Calculated properties

PBE+D3(BJ) gives beta-Si3N4 (-2.4% biaxial strain in the (10-10) plane) a calculated direct band gap of 4.833 eV. In the lab, unstrained Si3N4 (c (cubic), Fd-3m) shows a band gap of 4.8 eV.

r2SCAN meta-GGA predicts that CoPdNiSi6 (Imm2) (-0.8% uniaxial strain along [010]) has an electronic density of states near the Fermi level (within about 0.2 eV) of 0.138 states/eV per atom, a strain energy of 0.334 meV/atom and a uniaxial stress (+ tensile, − compressive) of -0.882 GPa.

GGA-PBEsol gives CoPtPdNi (Pmmm) a total magnetic moment per atom of 0.86 μ_B/atom.

GGA-PBE predicts that Hf2Co3Pt3B2 (P4mm) has a mean atomic volume of 13.5 Å^3/atom.

GGA-PBEsol gives In3AlP2As2 (R3m) a ρ of 4.759 g cm⁻³, an average distance from each atom to its closest neighbor of 2.523 angstrom, a lattice parameter a of 4.153 angstrom, a unit cell dimension c of 40.86 angstrom and an average distance from the As site to its 4 nearest neighbors of 2.574 angstrom.

MACE-MPA-0 (machine-learned potential) predicts that cubic PbZrO3 (Pm-3m) has a relative energy vs. the I4/m polymorph of 28.68 meV/atom.

GGA-PBE predicts that HfSnO4 (Cmmm) (+1.6% biaxial strain in the (100) plane) has a lattice parameter a of 6.801 angstrom, a lattice constant b of 7.008 angstrom, a unit cell dimension c of 3.274 angstrom, a ρ of 7.687 g cm⁻³, an average distance from each atom to its closest neighbor of 2.107 angstrom and a shortest Sn–neighbor distance in the first coordination shell of 2.093 angstrom.

GFN1-xTB (tight binding) gives Ge7C (Pmn21) (remark: without LO-TO splitting) a maximum zone-center phonon frequency (no LO-TO splitting) of 412 1/cm.

GFN1-xTB (tight binding) predicts that WMoSe4 (P-6m2) (+1.2% biaxial strain in the (0001) plane) has a strain energy of 3.084 meV/atom and a mean in-plane stress (negative in compression) of 2.052 GPa.

GGA-PBEsol gives tetragonal perovskite BaTiO3 (+0.8% biaxial strain in the (100) plane) (remark: without LO-TO splitting) a maximum zone-center phonon frequency (no LO-TO splitting) of 529 1/cm. Experimentally, unstrained BaTiO3 (tetragonal perovskite, P4mm) has a highest zone-centre phonon of 520 cm⁻¹ (powder, 300 K, Raman spectroscopy).

PBE+D3(BJ) predicts that Cd3CuO4 (C2/m) has a calculated energy band gap of 0.00 eV.

PET-MAD-S 1.6 (machine-learned potential) gives a nanosheet of ZrSSe a wavenumber of the lowest-lying optical phonon at the Brillouin zone centre (negative if imaginary) of 56.53 1/cm.

GGA-PBE predicts that CoPtGeSi (Pmm2) (remark: doubtful) has a total magnetic moment per atom of 0.06 μ_B/atom.

CHGNet 0.3.0 (machine-learned potential) gives a nanosheet of NbWSe3S (+1.6% biaxial strain in its plane) a strain energy of 5.400 meV/atom and an average in-plane stress (tensile positive) of 1.581 N/m.

GGA-PBEsol gives a sheet of GeSe (+2% biaxial strain in its plane) an electron affinity of 3.57 eV.

PET-OMat-S (machine-learned potential) gives GeSi2 (P3m1) (-2% uniaxial strain along [0001]) a strain energy of 4.247 meV/atom and a uniaxial stress (+ tensile, − compressive) of -3.211 GPa.

PET-MAD-S 1.6 (machine-learned potential) predicts that LaNiBN (P4/nmm) (+3% biaxial strain in the (100) plane, other dimensions held) has a strain energy of 21.97 meV/atom and a mean in-plane stress (negative in compression) of 8.561 GPa.

GGA-PBE gives ScSn3Si4 (Pm-3m) (-1.5% biaxial strain in the (001) plane) a mean atomic volume of 21.8 Å^3/atom.

r2SCAN meta-GGA gives Cr3MnGaSn (P4mm) a formation energy per atom of 0.35 eV/atom.

SevenNet-l3i5 (machine-learned potential) predicts that cubic perovskite PbSnO3 (remark: without LO-TO splitting) has a maximum zone-center phonon frequency (no LO-TO splitting) of 624 1/cm.

GGA-PBE predicts that SrRuO3 (I4/mcm) (+2.4% biaxial strain in the (001) plane, other dimensions held) has an electronic density of states near the Fermi level (within about 0.2 eV) of 0.455 states/eV per atom, a spin polarization near the Fermi level of -39.92 %, a maximum local spin moment of 1.362 μB, a strain energy of 14.75 meV/atom and a mean in-plane stress (negative in compression) of 7.802 GPa. When unstrained SrRuO3 (perovskite, Pnma) is measured, the ordered moment is 1.4 μB (for Ru, neutron diffraction).

HSE06 hybrid DFT gives a nanosheet of Bi2ScSbSe2Te4 (remark: doubtful) a VBM depth below vacuum of 5.78 eV.

revPBE gives MgBi2TiO6 (R-3) a formation energy per atom of -1.93 eV/atom.

GGA-PBE predicts that MgZn2 (C2/c) has an electronic density of states near the Fermi level (within about 0.2 eV) of 0.253 states/eV per atom.